Simulation summary

Formula  Symmetry  Method  Remark  Result  lab value
K2SO4  Pnma  r²SCANh  -  formation energy -2.06 eV/atom  formation enthalpy -2.1288 eV/atom (arcanite, 298 K)
calcite (CaCO3)  -  r²SCAN+D3  -  unit-cell edge length a 4.994 angstrom; lattice parameter c 16.849 angstrom  a = 4.989, c = 17.062 Å (calcite, 299 K, X-ray powder diffraction)
L12 PbPd3  -  r²SCAN, corrected for spin-orbit coupling  -  formation energy -0.29 eV/atom  formation enthalpy -0.3068 eV/atom (high-temperature direct synthesis calorimetry)
layered perovskite Sr2RuO4  I4/mmm  r²SCAN0  -  shear modulus of a randomly oriented polycrystal 82.2 GPa; effective isotropic Young modulus Y 209 GPa; aggregate Poisson's ratio 0.273; elastic tensor component C11 328 GPa; elastic tensor component C12 77.8 GPa; elastic tensor component C13 74.6 GPa  shear modulus 66.79 GPa (single crystal, 295 K), C11 232 GPa (single crystal, 300 K, resonant ultrasound spectroscopy), C12 106 GPa (single crystal, 300 K, resonant ultrasound spectroscopy), C13 85 GPa (tetragonal layered perovskite, single crystal, 4 K, resonant ultrasound spectroscopy)
ZnLiP  F-43m  vdW-DF3-opt2  -  formation energy -0.58 eV/atom  -
CuEr2BaO5  Pnma  r²SCAN+D3  4f moments left out  spin moment per Cu atom 0.63 Bohr magnetons  -
half-Heusler SnPtMn  F-43m  r²SCAN, corrected for spin-orbit coupling  -  formation energy -0.54 eV/atom  -
GaBr3  P21/c  r²SCAN  -  formation energy -0.94 eV/atom  GaBr3 (phase not stated): formation enthalpy -92.4 kcal/mol (298 K)
WB4  P63/mmc  MS2  -  bulk modulus B_0 311 GPa  WB4 (hexagonal hP10, P63/mmc): bulk modulus 262.5 GPa (single crystal, 295 K, single-crystal X-ray diffraction under pressure to 54 GPa)
V2CAs MAX phase  -  OFR2  -  v_L 7.58 km s⁻¹; S-wave velocity V_S 4.34 km s⁻¹; θ_Debye 628 K  Debye temperature 444 K (211 MAX phase, calorimetric)
A15 AuZr3  -  vdW-DF2  -  mean atomic volume 22.5 Å³ per atom  volume 20.64 Å³/atom (diffraction)
Mg7Si4O16H2  C2  vdW-DF2  -  shear modulus of a randomly oriented polycrystal 83.9 GPa; effective isotropic Young modulus Y 206 GPa; aggregate Poisson's ratio 0.228  -